Simulation summary

intermetallic MnFe₂CoNi₈ [Pmm2] was studied in PET-OMat-S (machine-learned potential), where its Voigt–Reuss–Hill shear modulus equals 91.68 GPa and its modulus of elasticity (Hill average) equals 233.2 GPa.
intermetallic AgNiIn₂ [Pmm2] (pressure: 16 GPa) was studied in GGA-PBEsol, where its mean atomic volume equals 15.7 Å³ per atom.
A two-dimensional (2D) nanosheet of TiSnS₃Se was studied in LDA, where its unit-cell parameter a equals 3.452 Å, its lattice parameter b equals 6.292 Å, its ⟨d_NN⟩ equals 2.455 Å, its thickness between the outermost atoms equals 3.043 Å, its d_min(S–first shell) equals 2.373 Å and its maximum distance from S to its first-shell neighbors equals 2.633 Å.
intermetallic NbBi [I4₁md] (-0.8% biaxial strain parallel to (001)) was studied in GGA-PBE, where its out-of-plane strain normal to (001) equals 0.918 %.
Within GGA-PBEsol, CdZnS2 [P3m1] (-1.2% biaxial strain in the (0001) plane) is found to have a theoretical minimum direct energy gap of 1.184 eV.
Within GGA-PBE, the cesium gold oxide CsAu₃O₂ [P3̄m1] is found to have a lowest Γ-point phonon frequency excluding acoustic modes (imaginary reported as negative) of 18.45 cm^-1, a direction-averaged optical dielectric constant of 4.192 and a static refractive index n(0) averaged over directions of 2.047.
ScAlSb2 [P4/mmm] was studied in LDA, where its mean atomic volume equals 23.5 Å³ per atom.
the strontium tungsten oxide SrWO₄ [I4₁/amd] was studied in PET-MAD-S 1.6 (machine-learned potential), where its single-crystal elastic constant C44 equals 21.32 GPa, its Poisson's ratio (Voigt–Reuss–Hill average) equals 0.343, its aggregate compressional wave velocity V_P equals 4.254 km/s, its S-wave velocity of the polycrystalline material equals 2.079 km/s and its Debye temperature (elastic) equals 270.7 K.
Cs2GeBrI5 [I4mm] was studied in PET-OMAD-S (machine-learned potential), where its lowest Γ-point phonon frequency excluding acoustic modes (imaginary reported as negative) equals 20.32 cm^-1.
Sc3Ga2AlN6 [Cm] (at 12 GPa) was studied in HSEsol, where its theoretical minimum direct energy gap equals 3.270 eV.
A two-dimensional (2D) nanosheet of PtAsF (uniaxial ΔL/L_0 = +1.5% along the in-plane direction orthogonal to a shortest lattice vector) was studied in PET-OMat-S (machine-learned potential), where its lowest Γ-point phonon frequency excluding acoustic modes (imaginary reported as negative) equals 154.7 cm^-1.
Within PBE+U, elpasolite Rb₂NaNiF₆ is found to have a net spin moment of 0.30 μB/atom.
the cesium yttrium silver fluoride Cs₂YAgF₆ [Fm3̄m] was studied in GGA-PBE, where its electron effective mass m* equals 0.56 m_e.
ordered Sn₀.₅Ge₀.₅O₂ [Pmn2₁] was studied in rigid-ion Morse (force field), where its mean atomic volume equals 10.6 Å³ per atom.
ordered W₀.₅Mo₀.₅Se₂ [P6̄m2] (+2.25% biaxial strain parallel to (0001)) was studied in TASK, where its theoretical minimum direct energy gap equals 1.251 eV. As measured, unstrained W0.5Mo0.5Se2 (alloy, P63/mmc) has a smallest direct gap of 1.6 eV (80 K, reflectance).
Within GGA-PBEsol, ZnCdSi2O6 [Cm] (+1.5% biaxial strain in the (010) plane) is found to have a maximum distance from Zn to its first-shell neighbors of 2.003 Å and an out-of-plane strain normal to (010) of -0.890 %.
Within revPBE, the gallium antimonide GaSb ((110) in-plane biaxial strain of +2.4%, no out-of-plane cell relaxation) is found to have a strain energy of 9.535 meV atom⁻¹.
Within GGA-PBEsol, LiFeS₂O₈ [C2/m] is found to have a unit-cell parameter a of 7.924 Å, a lattice parameter b of 5.196 Å, a theoretical density of 3.076 g/cm³, a ⟨d_NN⟩ of 1.553 Å, an angle between the a and c axes of the conventional cell of 93.72 ° and a d_min(S–first shell) of 1.442 Å.
Within rSCAN, B1 CsH is found to have a theoretical minimum direct energy gap of 2.521 eV. In experiments on it, the band gap is 4.4 eV (at zero pressure).
Within GGA-PBE, L12 TaIr₃ [Pm3̄m] is found to have a mean density of states in a window of roughly ±0.2 eV centred on E_F of 0.374 states/eV per atom, an average electron speed at the Fermi level of 5.957 10⁵ m/s, an orientationally averaged unscreened plasma frequency of 5.237 eV and a (ρλ)_avg over directions of 13.52 10⁻¹⁶ Ω m².
Within GGA-PBE, ZnSnPAs [Pmm2] is found to have an enthalpy of formation of -0.18 eV per atom.
Within GGA-PBEsol, C14 NbFe₂ (-3% biaxial strain parallel to (0001)) (remark: doubtful) is found to have a mean density of states in a window of roughly ±0.4 eV centred on E_F of 1.238 states/eV per atom, a spin polarization ratio near the Fermi energy of 6.57 %, a largest local spin magnetic moment μ_spin of 0.758 μB, a strain energy of 39.10 meV atom⁻¹ and a mean in-plane stress σ_∥ (positive = tensile) of -17.16 GPa.
Within HSE, ordered AlAs₀.₂₅P₀.₇₅ [P4̄3m] is found to have a theoretical minimum direct energy gap of 1.999 eV.
Within rev-vdW-DF2, the molybdenum tin sulfide MoSn₂S₆ [R3̄] (remark: doubtful: the reference from which the result counts may be unsound) is found to have an enthalpy of formation of -0.54 eV per atom.